{"compound": "LaIBr₂", "space_group": "Cmc2₁", "system": "uniaxially strained by +2% along [100]", "method": "HISS", "computed electronic band gap [eV]": 4.04}
{"compound": "Ga5As2Sb3", "space_group": "R-3m", "method": "HSE06 hybrid DFT", "mean atomic volume [Å³/atom]": 21.7}
{"compound": "ScSbTi₄O₁₁", "space_group": "Cm", "method": "r²SCAN+D3(BJ)-ATM", "ΔE_f [eV per atom]": -3.05}
{"compound": "HfSn2GeO8", "space_group": "C2/m", "method": "HSE06 hybrid DFT", "computed smallest direct gap [eV]": 3.810}
{"compound": "GaInScMg", "space_group": "Pmmm", "method": "r²SCAN+D3(BJ)-ATM", "computed electronic band gap [eV]": 0.00}
{"compound": "FePt2Ni", "space_group": "P4/mmm", "system": "-0.5% biaxial strain in the (001) plane", "method": "r2SCAN meta-GGA", "remark": "without LO-TO splitting", "highest phonon wavenumber at q = 0 (without LO–TO splitting) [cm^-1]": 231}
{"compound": "Sc2SeP", "space_group": "R3m", "method": "DFT (PBEsol)", "ΔE_f [eV per atom]": -1.65}
{"compound": "Zr3BC3", "space_group": "P4/mmm", "method": "HISS", "wavenumber of the lowest-lying optical phonon at the Brillouin zone centre (negative if imaginary) [cm^-1]": 147.9}
{"compound": "ZnSc₂O₄", "space_group": "R3m", "system": "under an applied pressure of 8 GPa", "method": "RS-DDH", "computed electronic band gap [eV]": 5.18}
{"compound": "Mn₄PtCo₃", "space_group": "Im3̄m", "method": "r2SCAN meta-GGA", "net magnetization [μB per atom]": 2.14}
{"compound": "YLuO3", "space_group": "Pnma", "system": "+1.5% biaxial strain in the (001) plane", "method": "PET-OMAD-S+D3(BJ) (machine-learned potential)", "strain energy per atom [meV per atom]": 4.530, "average of the two in-plane principal stresses (tension taken as positive) [GPa]": 3.393}
{"compound": "BiBa₄Cl₅", "space_group": "Immm", "method": "HSE06 hybrid DFT", "remark": "doubtful: it includes the strain energy of another functional's geometry", "ΔE_f [eV per atom]": -2.33}
{"compound": "AlLaS₂", "space_group": "Pmn2₁", "method": "AM05", "directional harmonic mean hole mass ⟨1/m_h*⟩⁻¹ [m_0]": 0.762}
{"compound": "ordered KGa₀.₅In₀.₅O₂", "space_group": "P2/m", "method": "DFT-LDA", "computed electronic band gap [eV]": 2.34}
{"compound": "AlGa₂P₂As", "space_group": "I4̄m2", "system": "(001) plane strained biaxially by -2.25%", "method": "r²SCAN-L", "computed electronic band gap [eV]": 1.51}
{"compound": "As₂SSe₂", "space_group": "R3̄m", "system": "(0001) plane strained biaxially by +1.5%", "method": "r²SCAN+D3(BJ)", "mean atomic volume [Å³/atom]": 22.4}
{"compound": "MnNiCu2", "space_group": "I4/mmm", "method": "SevenNet-0 (machine-learned potential)", "mean atomic volume [Å³/atom]": 12.1}
{"compound": "ordered HgSn₀.₅Si₀.₅P₂", "space_group": "I4̄", "method": "DFT (PBEsol)", "wavenumber of the lowest-lying optical phonon at the Brillouin zone centre (negative if imaginary) [cm^-1]": 38.70, "κ_L perpendicular to c at 300 K [W m⁻¹ K⁻¹]": 3.129}
{"compound": "Ni2CuAl3", "space_group": "Cmmm", "system": "at 5 GPa", "method": "r2SCAN meta-GGA", "electronic density of states near the Fermi level (within about 0.2 eV) [states/eV per atom]": 0.251}
{"compound": "indium(III) arsenate", "space_group": "Cmmm", "method": "SevenNet-0 (machine-learned potential)", "ΔE_f [eV per atom]": -1.29, "measured": "InAsO4 (phase not stated): formation enthalpy = -233.8 kcal/mol (298 K)"}
{"compound": "V6CN2", "space_group": "P-31m", "method": "DFT (PBEsol)", "ΔE_f [eV per atom]": -0.94}
{"compound": "WScO₄", "space_group": "Cmmm", "method": "HSE06 hybrid DFT", "ΔE_f [eV per atom]": -2.67}
{"compound": "quartz (silicon dioxide)", "space_group": "P3₂21", "system": "under an applied pressure of 3 GPa", "method": "vdW-DF2", "mean atomic volume [Å³/atom]": 12.3, "measured": "SiO2 (P3121) at ambient pressure: volume = 12.58 Å³/atom (diffraction)"}
{"compound": "V2GeSn", "space_group": "Pmm2", "method": "r2SCAN meta-GGA", "mean atomic volume [Å³/atom]": 19.3}